Calculated properties

CaNi2Al8 (Pbam); DFT-r2SCAN; formation energy from the elements: -0.4 eV per atom
Ga₆HfSc₅ (Immm, orthorhombic); DFT-r2SCAN; formation energy from the elements: -0.6 eV per atom
AlNd₂O₆V (P2₁/c, monoclinic); r²SCAN+U; formation energy from the elements: -3.4 eV per atom
AuMg₂PtSc₂Zn₂ (P4̄m2, tetragonal); DFT-r2SCAN; formation energy from the elements: -0.7 eV per atom
AsBr₆Cs₂Li (Fm3̄m, cubic); r²SCAN+rVV10; formation energy from the elements: -1.4 eV per atom
ZrZnInAl (Pmmm); DFT-r2SCAN; formation energy from the elements: -0.4 eV per atom
Cd₂F₈GaNa (Cmmm, orthorhombic); DFT-r2SCAN; formation energy from the elements: -2.7 eV per atom
Li2YbVF8 (I-4); r²SCAN+U; formation energy from the elements: -3.5 eV per atom
C₁₄H₁₂N₂O₄ (P1̄, triclinic); r²SCAN+rVV10; formation energy from the elements: -0.3 eV per atom
BiLaMn₂O₆ (Pmc2₁, orthorhombic); r²SCAN+U; formation energy from the elements: -2.3 eV per atom
Ce₃Cs₃Se₈Th (R3̄m, rhombohedral); r²SCAN+rVV10; formation energy from the elements: -2.0 eV per atom
Cl₈H₂KU (P1̄, triclinic); r²SCAN+rVV10; formation energy from the elements: -1.6 eV per atom
BaCu₆Sn₂ (P4/mmm, tetragonal); DFT-r2SCAN; formation energy from the elements: -0.1 eV per atom
CaPdSn₄ (Cmmm, orthorhombic); DFT-r2SCAN; formation energy from the elements: -0.4 eV per atom
KSn2(AsO4)3 (R-3c); DFT-r2SCAN; formation energy from the elements: -1.6 eV per atom
InLiTe₃Th (Cmcm, orthorhombic); r²SCAN+rVV10; formation energy from the elements: -1.0 eV per atom
C2H7N5O4 (P21/c); r²SCAN+rVV10; formation energy from the elements: -0.3 eV per atom
Ac2SeF4 (R-3m); DFT-r2SCAN; formation energy from the elements: -4.1 eV per atom
CuAl2O4 (P1); r²SCAN+U; formation energy from the elements: -2.6 eV per atom; vs experiment: CuAl2O4 (Fd-3m): formation enthalpy -1824 kJ/mol (powder, DSC of the reaction with CO)
NbZn₄Zr₃ (P4/mmm, tetragonal); DFT-r2SCAN; formation energy from the elements: -0.2 eV per atom
potassium bromoplatinite (P4/mmm, tetragonal); r²SCAN+rVV10; formation energy from the elements: -1.3 eV per atom; vs experiment: formation enthalpy -923.4 kJ/mol
C₁₂H₁₆ClN (P2₁, monoclinic); r²SCAN+rVV10; formation energy from the elements: -0.1 eV per atom
PtSiP (P21); DFT-r2SCAN; formation energy from the elements: -0.6 eV per atom
Cu₂Sr₄Zn₃ (C2/m, monoclinic); DFT-r2SCAN; formation energy from the elements: -0.1 eV per atom
Cs3Pu2Br9 (P-3m1); r²SCAN+rVV10; formation energy from the elements: -2.0 eV per atom
CaAl2As2 (R-3m); DFT-r2SCAN; formation energy from the elements: -0.8 eV per atom
C₁₆H₁₃NO₄ (P1̄, triclinic); r²SCAN+rVV10; formation energy from the elements: -0.1 eV per atom
RbSrHgBr5 (C2/c); r²SCAN+rVV10; formation energy from the elements: -1.6 eV per atom
CaCuP (I4₁md, tetragonal); DFT-r2SCAN; formation energy from the elements: -0.9 eV per atom
InTaTi₂ (P4/mmm, tetragonal); DFT-r2SCAN; formation energy from the elements: -0.2 eV per atom
mercury dibromide (P3̄m1, trigonal); r²SCAN+rVV10; formation energy from the elements: -0.5 eV per atom; vs experiment: HgBr2 (orthorhombic, Cmc21): formation enthalpy -0.5897 eV/atom (298.15 K)
Bi₂Cs₃Te₆U (C2/m, monoclinic); r²SCAN+rVV10; formation energy from the elements: -0.9 eV per atom